Simulation summary

VNbC2 (P-6m2) by DFT-PBE -> formation energy -0.43 eV/atom
tin monoxide (SnO) (Cmc2_1, orthorhombic) by DFT-PBE -> theoretical band gap 1.30 eV; vs experiment: SnO (P4/nmm): band gap 0.7 eV